With HSE06+BSE, we obtain for MgSnF₆ in P3̄1c an Eb^exc of the direct-exciton ground state of 2.374 eV, an excitation energy of the lowest-lying bright excitonic state of 5.539 eV, an absorption edge at α = 10 μm⁻¹ of 5.409 eV, a reflectivity at 589 nm of 4.088 % and a refractive index at a wavelength of 589 nm of 1.507.
Calculations on C7H4BrNS in P21 with G0W0+BSE yield an Eb^exc of the direct-exciton ground state of 0.888 eV, an excitation energy of the lowest-lying bright excitonic state of 3.686 eV and a n(589 nm) with excitonic effects of 1.889.
With HSE06+BSE, we obtain for MgCN2 in R-3m (-1.5% biaxial strain in the (11-20) plane) an Eb^exc of the direct-exciton ground state of 1.233 eV and a n(589 nm) with excitonic effects of 1.942.
With G0W0+BSE, we obtain for trirutile Li₂TiF₆ (at 6 GPa) an Eb^exc of the direct-exciton ground state of 2.985 eV, an excitation energy of the lowest-lying bright excitonic state of 7.269 eV and a n(589 nm) with excitonic effects of 1.543.
With G0W0+BSE, we obtain for Sc₃GaO₆ in R3 an Eb^exc of the direct-exciton ground state of 0.705 eV, an excitation energy of the lowest-lying bright excitonic state of 6.018 eV, an absorption edge at α = 10 μm⁻¹ of 5.948 eV, a reflectivity at 589 nm of 12.69 % and a refractive index at a wavelength of 589 nm of 2.107.
Calculations on BaTiO₃ in Amm2 (+1.5% shear strain between [010] and [100]) with HSE06+BSE yield an Eb^exc of the direct-exciton ground state of 0.453 eV, an excitation energy of the lowest-lying bright excitonic state of 3.906 eV and a n(589 nm) with excitonic effects of 2.378. In experiments on unstrained BaTiO3 (orthorhombic, Amm2), the refractive index is 2.395 (at 589 nm, least principal value).
Calculations on SrTa2O6 in C2/m (+1.5% biaxial strain in the (100) plane, other dimensions held) with HSE06+BSE yield an Eb^exc of the direct-exciton ground state of 1.152 eV, an excitation energy of the lowest-lying bright excitonic state of 5.023 eV and a n(589 nm) with excitonic effects of 2.019.
Calculations on C₆H₁₀O₃ in P3₂ with G0W0+BSE yield an Eb^exc of the direct-exciton ground state of 3.209 eV, an excitation energy of the lowest-lying bright excitonic state of 6.407 eV and a n(589 nm) with excitonic effects of 1.555.
With HSE06+BSE, we obtain for Pb3Sb2O8 in C2/m an Eb^exc of the direct-exciton ground state of 0.387 eV, an excitation energy of the lowest-lying bright excitonic state of 2.945 eV and a n(589 nm) with excitonic effects of 2.550.
With HSE06+BSE, we obtain for Rb2LiAsF6 in Fm-3m (-1.2% uniaxial strain along [001]) an Eb^exc of the direct-exciton ground state of 1.568 eV, an excitation energy of the lowest-lying bright excitonic state of 4.699 eV and a n(589 nm) with excitonic effects of 1.685.
With HSE06+BSE, we obtain for KAg₂BiCl₆ in R3̄ an Eb^exc of the direct-exciton ground state of 0.938 eV, an excitation energy of the lowest-lying bright excitonic state of 3.445 eV and a n(589 nm) with excitonic effects of 2.021.
With HSE06+BSE, we obtain for CsBrF₂ in R3̄m an Eb^exc of the direct-exciton ground state of 4.131 eV and an excitation energy of the lowest-lying bright excitonic state of 2.850 eV.
Calculations on C₁₀H₁₈Br₂N₄S₂Sn in P1̄ with HSE06+BSE yield an Eb^exc of the direct-exciton ground state of 1.276 eV, an excitation energy of the lowest-lying bright excitonic state of 3.273 eV and a n(589 nm) with excitonic effects of 2.047.
Calculations on ZnSiO₃ ilmenite with HSE06+BSE yield an Eb^exc of the direct-exciton ground state of 0.482 eV and a n(589 nm) with excitonic effects of 1.856. In the lab, ZnSiO3 (amorphous) shows a refractive index of 1.65 (at 589 nm).
With HSE06+BSE, we obtain for UBi₂O₆ in P3̄m1 (+0.5% biaxial strain in the (0001) plane) (remark: doubtful) an Eb^exc of the direct-exciton ground state of 0.314 eV and a n(589 nm) with excitonic effects of 2.761.
Calculations on C10H8N2 in P21/c (+3% uniaxial strain along [001]) with HSE06+BSE yield an Eb^exc of the direct-exciton ground state of 1.394 eV, an excitation energy of the lowest-lying bright excitonic state of 2.827 eV and a n(589 nm) with excitonic effects of 1.918.
With G0W0+BSE, we obtain for NaP3O8 in C2/m an Eb^exc of the direct-exciton ground state of 1.524 eV and a n(589 nm) with excitonic effects of 1.595.
Calculations on Na2HgSnCl6 in R3 with G0W0+BSE yield an Eb^exc of the direct-exciton ground state of 0.655 eV, an excitation energy of the lowest-lying bright excitonic state of 3.248 eV and a n(589 nm) with excitonic effects of 2.116.
With HSE06+BSE, we obtain for Kr in Fm3̄m an Eb^exc of the direct-exciton ground state of 2.060 eV, an excitation energy of the lowest-lying bright excitonic state of 6.584 eV and a n(589 nm) with excitonic effects of 1.471. Experiment gives Kr (solid, Fm-3m) an exciton binding energy of 1.53 eV (depends on the exciton model applied) and a refractive index of 1.367 (at 589 nm, 67 K).
With G0W0+BSE, we obtain for COS in R3m (at 0.5 GPa) an Eb^exc of the direct-exciton ground state of 3.845 eV, an excitation energy of the lowest-lying bright excitonic state of 7.571 eV and a n(589 nm) with excitonic effects of 1.629. Experimentally, COS (R3m) has a refractive index of 1.574 (film, at 670 nm, 50 K, two-angle laser interferometry).
Calculations on SiO₂ in P6₃22 (-1.6% uniaxial strain along [0001]) with HSE06+BSE yield an Eb^exc of the direct-exciton ground state of 1.313 eV and a n(589 nm) with excitonic effects of 1.502. In experiments on unstrained SiO2 (quartz, P3121), the refractive index is 1.543 (single crystal, at 755 nm). In experiments on unstrained SiO2 (α-quartz, P3121), the exciton binding energy is 0.6 eV (single crystal, approximate, absorption edge minus first exciton peak).
Calculations on SeO₂ in Aea2 with HSE06+BSE yield an Eb^exc of the direct-exciton ground state of 1.461 eV and an excitation energy of the lowest-lying bright excitonic state of 2.003 eV.
With HSE06+BSE, we obtain for CaO₆I₂ in C2/c an Eb^exc of the direct-exciton ground state of 0.892 eV, an excitation energy of the lowest-lying bright excitonic state of 3.909 eV and a n(589 nm) with excitonic effects of 2.136. Measurements on CaO6I2 (lautarite, P21/c) find a refractive index of 1.84 (at 589 nm).
With HSE06+BSE, we obtain for Sc₃SbIn₂F₁₄ in Imm2 (at 10 GPa) an Eb^exc of the direct-exciton ground state of 1.026 eV, an excitation energy of the lowest-lying bright excitonic state of 3.906 eV and a n(589 nm) with excitonic effects of 1.952.